CuHg₂InSe₄ [I4̄, tetragonal] by vdW-DF-C09 -> lowest optical phonon frequency at Γ (imaginary shown as negative) 14.31 cm^-1
Ca₃Al₂O₆ [I4/mmm, tetragonal], at 6 GPa by GGA-PBEsol -> static k value 15.4; vs observed: Ca3Al2O6 (Pa-3) at ambient pressure: static permittivity 14.5 (ceramic, microwave frequency, sintered at 1425 C)
SnGeS4 [Pc] by r²SCAN -> mean clamped-ion dielectric constant 5.346, directionally averaged long-wavelength refractive index 2.312
Y₂Si₃N₆ [C2/m, monoclinic] by SG4 (remark: doubtful: it includes the strain energy of another functional's geometry) -> ΔEf -1.13 eV per atom
MgZnSe₂ [P4̄m2, tetragonal], +2.25% biaxial strain in the (001) plane, other dimensions held by LDA -> calculated E_gap 1.56 eV
Ta₂V₃W [R3̄m, rhombohedral] by OFR2 -> calculated E_gap 0.00 eV
hexagonal InN, -2.4% uniaxial strain along [11-20] by vdW-DF2 (remark: without LO-TO splitting) -> highest Γ-point phonon frequency 511 cm^-1; vs observed: InN (F-43m): highest zone-centre phonon 457 cm⁻¹ (film, Raman scattering)
CoAgSn₄ [P4/mmm, tetragonal] by PBEsol+DMFT -> largest lasting magnetic moment of any d shell in the paramagnetic regime 0.185 Bohr magnetons, highest instantaneous on-site magnetic moment of the d electrons 1.375 Bohr magnetons, effective mass enhancement 1.204
Fe2Co3Ge [P-3m1] by HSE (remark: without LO-TO splitting) -> highest Γ-point phonon frequency 267 cm^-1
CsGaF₄ [P4/mmm, tetragonal] by HSE06+BSE -> binding energy of the lowest zero-momentum exciton 1.491 eV, optical gap (lowest bright exciton) 6.778 eV, n_BSE(589 nm) 1.561
Zn₄SO₃ [P4̄3m, cubic] by r²SCAN -> density 5.271 g/cm³, average nearest-neighbor distance 2.036 angstrom, lattice parameter a 4.756 angstrom, mean bond length at the S site for 4-fold coordination 2.238 angstrom, mean bond length at the O site for 4-fold coordination 2.007 angstrom
Cu2ZnGeSe2STe [P1] by PBEsol+D3(BJ) -> electronic density of states near the Fermi level (within about 0.4 eV) 0.142 states/eV per atom
TaWMo₂ [C2/m, monoclinic] by GGA-PBEsol -> electronic density of states near the Fermi level (within about 0.2 eV) 0.409 states/eV per atom, mean Fermi velocity ⟨vF⟩ 7.622 10⁵ m/s, GH 121.0 GPa, VRH-averaged elastic modulus E 316.4 GPa, free-carrier plasma energy averaged over all directions 7.082 eV, direction-averaged resistivity scaling figure of merit (ρ0λ) 9.121 10⁻¹⁶ Ω m²
CaAg₄P₂ [Cmmm, orthorhombic] by MACE-MPA-0 (machine-learned potential) (remark: without LO-TO splitting) -> highest Γ-point phonon frequency 358 cm^-1
CaZnSn [P4/nmm, tetragonal] by GGA-PBEsol -> bulk modulus B0 49 GPa
B4 ZnO, +0.8% biaxial strain in the (11-20) plane by GGA-PBEsol -> strain energy 0.545 meV atom⁻¹, ⟨σ∥⟩ (tension positive) 1.485 GPa
NbV₂CN₂ [Amm2, orthorhombic] by OFR2 -> calculated E_gap 0.00 eV
Au₄CuSn₃ [Pmm2, orthorhombic] by WC -> calculated E_gap 0.00 eV
K2ScInO4 [P2/m], on the lattice of K2TlInO4 by GW (G0W0 from HSE06) -> calculated direct band gap 4.873 eV
GaPO4 [I-4] by B1WC -> calculated direct band gap 6.935 eV; vs observed: GaPO4 (P3121): band gap 7.1 eV
MgRhPdZn [F4̄3m, cubic] by rSCAN -> ΔEf -0.61 eV per atom
AgFe2IO6 [R3] by SevenNet-0 (machine-learned potential) -> GH 24.21 GPa, VRH-averaged elastic modulus E 65.43 GPa, C11 151.2 GPa, C12 80.54 GPa, C13 35.55 GPa, C33 93.28 GPa
Zr2Ag3Ge [Pmm2] by LDA -> ΔEf -0.27 eV per atom
ω-Mo by HSE -> average volume per atom 15.7 Å^3/atom; vs observed: Mo (Im-3m): volume 15.59 Å³/atom (diffraction)
Zr₂Fe [Cmcm, orthorhombic] by EAM (force field) -> lowest optical phonon frequency at Γ (imaginary shown as negative) 63.67 cm^-1
SrCaNH [R3m, rhombohedral] by GGA-PBEsol -> calculated E_gap 1.87 eV
L11 CuNi [R-3m] by GGA-PBEsol (remark: without LO-TO splitting) -> highest Γ-point phonon frequency 298 cm^-1
NbMn [Pm3̄m, cubic] by LDA (remark: without LO-TO splitting) -> highest Γ-point phonon frequency 236 cm^-1
Ti₆AgGa [P6̄m2, hexagonal] by PET-OMat-S (machine-learned potential) -> lowest optical phonon frequency at Γ (imaginary shown as negative) 118.4 cm^-1
In₅Al₂As₄Bi₃ [R3m, rhombohedral] by SevenNet-l3i5 (machine-learned potential) -> average volume per atom 32.3 Å^3/atom
face-centered cubic Zn by optB88-vdW -> electronic density of states near the Fermi level (within about 0.2 eV) 0.321 states/eV per atom, free-carrier plasma energy averaged over all directions 12.21 eV, direction-averaged resistivity scaling figure of merit (ρ0λ) 5.523 10⁻¹⁶ Ω m²; vs observed: Zn (P63/mmc): plasma energy 10.01 eV
BaSrGa₂Al₂ [P4mm, tetragonal] by SevenNet-0 (machine-learned potential) -> GH 10.54 GPa, VRH-averaged elastic modulus E 28.22 GPa, C11 49.00 GPa, C12 24.04 GPa, C13 21.76 GPa, C33 34.38 GPa